Computed values

wurtzite-stannite Cu2ZnGeS4, +0.8% uniaxial strain along [010] by HSEsol => calculated band gap 1.7 eV; vs measured: unstrained Cu2ZnGeS4 (orthorhombic, Pmn21): band gap 2.04 eV
orthorhombic La2O3 [Pnma], -0.5% biaxial strain in the (100) plane by GGA-PBEsol => calculated band gap 2.3 eV; vs measured: unstrained La2O3 (P-3m1): band gap 5.5 eV
MgPt4Ag [F-43m] by HSE06 hybrid DFT => calculated band gap 0.0 eV
Ti3Br2Cl4 [P3m1], on the lattice of Zr3Br2Cl4 by optB88-vdW => calculated band gap 0.4 eV
orthorhombic ordered CsCaAs0.25P0.25Sb0.5 [Aem2] by B3LYP => calculated band gap 2.7 eV
RbNiO6I [P312], at 1.5 GPa by HSE06 hybrid DFT => calculated band gap 3.3 eV
monoclinic VO2 [P21/c] by revTPSS => calculated band gap 0.0 eV; vs measured: band gap 0.7 eV (monoclinic, low-temperature semiconducting phase)
C4H20Cl6Ir2O6 [P-1], -1.6% biaxial strain in the (001) plane by rVV10 => calculated band gap 1.9 eV
monoclinic Hf6Al2PN [C2/m] by HSEsol => calculated band gap 0.0 eV
monoclinic Sr2UCu2S5 [C2/m], +4.5% shear strain between [001] and [010] by HSE06 hybrid DFT => calculated band gap 1.5 eV
Li2PtH6 [Fm-3m] by GGA-PBEsol => calculated band gap 2.5 eV
hexagonal BN [P-6m2], +1% uniaxial strain along [1-100] by HSE06 hybrid DFT => calculated band gap 5.6 eV; vs measured: unstrained BN (P-6m2): optical gap 6.04 eV (deep-UV cryogenic micro-photoluminescence of the exciton)
Fe3PtPdNi7 [Fmmm], Fmmm order with 100% unlike pairs by r2SCAN meta-GGA => calculated band gap 0.0 eV
monoclinic Pt3Ag2Cu2 [C2/m], on the lattice of Co3Ag2Cu2 by SOGGA => calculated band gap 0.0 eV
WC-type RuB by PBEsol+DMFT => calculated band gap 0.0 eV
HgMoO4 [P2/c] by HSE06 hybrid DFT => calculated band gap 2.9 eV
tetragonal TiPt2Al5 [I4/mmm], -1.2% uniaxial strain along [100] by DFT-LDA => calculated band gap 0.0 eV
monoclinic C4H8N2Se4 [C2/m] by HSE06+D3(BJ) => calculated band gap 0.7 eV
orthorhombic SnBrI [Pnma] by r²SCAN+rVV10 => calculated band gap 2.6 eV
BiSb3S3 [R-3m] by DFT-LDA => calculated band gap 0.0 eV
monoclinic C28H32CdO9 [C2] by r²SCAN+D4 => calculated band gap 3.1 eV
monoclinic YLuH2O2S2 [Pm] by BLYP => calculated band gap 2.6 eV
trigonal MnSeTe [P3m1] by HSE06 hybrid DFT => calculated band gap 0.0 eV
orthorhombic K2CuC2O6 [Fdd2], at 9 GPa by HSE06 hybrid DFT => calculated band gap 4.0 eV
orthorhombic InSb [Cmcm] by AM05 => calculated band gap 0.0 eV; vs measured: InSb (F-43m): band gap 0.16 eV
hexagonal Hf2Zr2Al3 [P6/mmm] by N12-SX => calculated band gap 0.0 eV
tetragonal LiSr2AuO4 [P4/mmm], +2% biaxial strain in the (001) plane by GGA-PBEsol => calculated band gap 1.3 eV
tetragonal CO2 [P42/mnm], at 1 GPa by HSE06+D3 => calculated band gap 8.4 eV
monoclinic Zr4FeNiAs2 [Pm] by HSE06 hybrid DFT => calculated band gap 0.0 eV
W3TaS8 [P-6m2] by HSE06+D3(BJ) => calculated band gap 0.0 eV
hexagonal NaGeP [P63mc] by HSE06 hybrid DFT => calculated band gap 1.1 eV
IrSeBr [Pmmn], on the lattice of IrSBr by HISS => calculated band gap 1.6 eV